DFT results

Formula, Symmetry, Case, Theory, Remark, Volume [Å³/atom], measured
C18H16O4S2, P21/c, at 2 GPa, HSE06+D3, -, 9.0, "C18H16O4S2 (P21/c) at ambient pressure: volume = 10.39 Å³/atom (293 K, diffraction)"
D019 Ti3In, P63/mmc, -, MS2, -, 17.7, -
VRu2MoN4 (vanadium ruthenium molybdenum nitride), "P-3m1, No. 164", -, DFT-PBEsol, -, 9.4, -
Sc-Zr-Co compound Sc2Zr3Co2, "C2/m, No. 12", -, DFT-HSE06, -, 19.6, -
ε-Ag3Sn, -, -2% equibiaxial strain in (100), DFT-HSE06, -, 18.7, unstrained Ag3Sn (Pmmn): volume = 18.49 Å³/atom (diffraction)
Mn-Cd compound MnCd2, "P4/mmm, No. 123", -, TM, not the ground state, 21.3, -
Ag2HgGeSOTe2, "P1, No. 1", -, DFT-PBEsol, -, 23.1, -
MgCu2SiSSe3, "Cm, No. 8", -1.6% equibiaxial strain in (001), PET-MAD-S 1.6 (machine-learned potential), -, 20.8, -